First-principles data

r2SCAN+D3(BJ) predicts that triclinic Zr3SnSe6Te2 (P1, No. 1) has a computed band gap of 0.0 eV. DFT (LDA) gives Nb2CoIr (Pmn21) (-4.5% biaxial strain in the (010) plane) a density of states within about 0.2 eV of the Fermi level of 0.717 states/eV per atom. DFT-PBEsol predicts that rhombohedral In3Ga4Sb4As3 (R3m, No. 160) (under biaxial strain of +3.6% in the (0001) plane) has an energy relative to the unstrained cell of 22.05 meV/atom and a mean in-plane stress, positive in tension of 3.286 GPa. DFT-PBEsol predicts that tetragonal PbSn4S2Te3 (I4/mmm, No. 139) has an energy of formation of -0.3 eV/atom. DFT-PBEsol predicts that Li3AgCl4 (R3m) has a mean electron mass of 0.60 m_e. OFR2 predicts that hexagonal Ti2ZrRuN4 (P-6m2, No. 187) (at 3 gigapascals) has a density of states within about 0.2 eV of the Fermi level of 0.711 states/eV per atom. DFT-PBEsol gives rhombohedral Sc6UO12 (R-3, No. 148) an energy of formation of -3.5 eV/atom. MACE-MPA-0 (machine-learned potential) predicts that tetragonal ZrTiFe2Ir2Ga2 (P-4m2, No. 115) has a bulk modulus of 176 GPa. DFT-r2SCAN predicts that tetragonal Al5P2AsSb2 (I-4m2, No. 119) (remark: doubtful) has a hole mass (harmonic mean over directions) of 0.296 m_e. As measured, V2O5 (Pmmn) has an optical gap of 2.35 eV (layered bulk V2O5, optical measurement from earlier literature). vdW-DF-C09 predicts that orthorhombic vanadium(V) oxide (Pmmn, No. 59) has a computed band gap of 1.5 eV. PET-OMat-S (machine-learned potential) gives monoclinic Ru5Co2Ni5 (C2/m, No. 12) a lowest optical phonon at the zone centre (negative if imaginary) of 127.1 cm⁻¹. DFT-PBEsol predicts that orthorhombic LaCu4In (Cmmm, No. 65) (fixed LaPd4In cell) has a computed band gap of 0.0 eV. BLYP+D3 predicts that tetragonal LuAgS2 (I41md, No. 109) (at 1.5 gigapascals) (remark: doubtful) has a hole mass (harmonic mean over directions) of 0.477 m_e. DFT-PBEsol gives rhombohedral HfZr3VO10 (R3m, No. 160) a density of states within about 0.4 eV of the Fermi level of 0.153 states/eV per atom, a spin polarisation near the Fermi level of 99.98 % and a largest spin moment on one atom of 1.061 μB. DFT-HSE06 predicts that tetragonal U3Si2Ge2 (I4/mmm, No. 139) has a computed band gap of 0.0 eV. DFT-PBEsol gives cubic Ni2CuPb (Fm-3m, No. 225) a volume of 14 Å³/atom. rVV10 predicts that cubic CmPt2 (Fd-3m, No. 227) (uniaxial [111] strain of -0.5%) has a density of states within about 0.2 eV of the Fermi level of 0.482 states/eV per atom, a spin polarisation near the Fermi level of -1.21 % and a largest spin moment on one atom of 6.707 μB. GLLB-SC gives C14H12Cl6Si2 (P-1) (remark: doubtful) a mean electron mass of 3.78 m_e. DFT-r2SCAN predicts that V5W2 (R-3m) has an elastic constant C33 of 305.7 GPa, an elastic constant C44 of 57.83 GPa, a Poisson's ratio (Hill average) of 0.389, a longitudinal speed of sound in a polycrystal of 5.305 km/s, a transverse speed of sound in a polycrystal of 2.262 km/s and an elastic Debye temperature of 316.0 K. rVV10 predicts that triclinic C18H12CuS12 (P-1, No. 2) (under biaxial strain of +0.75% in the (010) plane) has a density of states within about 0.4 eV of the Fermi level of 0.141 states/eV per atom, an energy relative to the unstrained cell of 0.141 meV/atom and a mean in-plane stress, positive in tension of 0.248 GPa. MACE-MPA-0 (machine-learned potential) predicts that cubic Co7Ag (Fm-3m, No. 225) has a shear modulus (Hill average) of 87.82 GPa, a Young's modulus (Hill average) of 226.8 GPa, an elastic constant C11 of 252.8 GPa, an elastic constant C12 of 145.4 GPa, an elastic constant C44 of 122.1 GPa and a Poisson's ratio (Hill average) of 0.291. DFT-r2SCAN predicts that rhombohedral SrPdBr6 (R-3m, No. 166) has a computed band gap of 0.5 eV. rVV10 predicts that rhombohedral C4F6 (R-3m, No. 166) (at 1.5 gigapascals) (remark: doubtful) has a hole mass (harmonic mean over directions) of 7.533 m_e. Experimentally, InCuS2 (I-42d) has a formation enthalpy of -221.7 kJ/mol. DFT-PBEsol gives rhombohedral InCuS2 (R-3m, No. 166) an energy of formation of -0.4 eV/atom.